DFT results

TiGeO4 (Cmmm), at 5 GPa; PET-OMat-S (machine-learned potential); cell volume per atom: 10.0 Å3/atom
diamond (carbon), -3% biaxial strain in the (110) plane; rSCAN; calculated Eg^dir: 5.443 eV; vs experiment: unstrained C (diamond, Fd-3m): smallest direct gap 7.3 eV (298 K)
Zr4Bi3AsSe4 (Cm); PBEsol; Hill-averaged shear modulus GH: 45.25 GPa; E_Hill: 114.8 GPa; maximum zone-centre vibrational frequency of the computational cell: 231.8 cm-1; E_mix (ref. ZrAsSe and ZrBiSe, both Immm): 9.226 meV per atom; isotropic Poisson ratio (VRH): 0.269; longitudinal sound speed in the polycrystalline material: 4.142 km/s
La3YIn4O12 (Pm); SevenNet-0 (machine-learned potential); bulk elastic modulus: 137 GPa
chalcopyrite silver aluminum sulfide, -1% uniaxial strain along [001]; HSE06; calculated Eg^dir: 3.192 eV; vs experiment: unstrained AgAlS2 (I-42d): band gap 3.13 eV (single crystal, room-temperature gap)
Co3PtSi4 (R3); r2SCAN; density: 8.761 g/cm3; mean distance to the closest neighbouring atom: 2.340 Å; length of lattice vector a: 6.349 Å; c: 7.888 Å; average Pt-site bond length (13 nearest neighbors): 2.613 Å
Li2AlIrO4 (P2/m); PBEsol (remark: without LO-TO splitting); top zone-centre optical mode: 606 cm-1
GaAl5P6 (C222); PBEsol; wavenumber of the lowest-lying optical phonon at the Brillouin zone centre (negative if imaginary): 108.5 cm-1; average κL at room temperature: 39.34 W/(m·K); lattice thermal conductivity (κxx + κyy + κzz)/3 at room temperature with one isotope per element: 40.05 W/(m·K)
SrCaCuGa (R3m); SevenNet-l3i5 (machine-learned potential); bulk elastic modulus: 26 GPa
Rb2NbO3F (I4mm); PBEsol; cell volume per atom: 16.4 Å3/atom
AgHBrI (Pm); PBEsol; wavenumber of the lowest-lying optical phonon at the Brillouin zone centre (negative if imaginary): -26.64 cm-1; mean high-frequency relative permittivity: 5.048; long-wavelength index of refraction (isotropic average): 2.247
Ca2Cu2SiGe (P-6m2), on the lattice of Ca2Zn2SiGe; HSE06; wavenumber of the lowest-lying optical phonon at the Brillouin zone centre (negative if imaginary): 76.25 cm-1
Cs3LaIn2S6 (Cm); r2SCAN; density: 4.590 g/cm3; mean distance to the closest neighbouring atom: 2.887 Å; length of lattice vector a: 7.030 Å; b-axis lattice constant: 12.17 Å; c: 8.451 Å; lattice angle β of the conventional cell: 106.2 °
CoMn (Pm-3m); PBEsol (remark: without LO-TO splitting); top zone-centre optical mode: 274 cm-1
Ti3Mo2Si2C7 (R3m), -1.5% biaxial strain in the (0001) plane; r2SCAN; calculated E_gap: 0.00 eV
η-AuSn4 (Ccce), +1.6% biaxial strain in the (010) plane; AM05; electronic density of states near the Fermi level (within about 0.2 eV): 0.438 states/eV per atom; energy relative to the unstrained structure: 3.304 meV per atom; average in-plane normal stress (+ tensile, − compressive): 1.155 GPa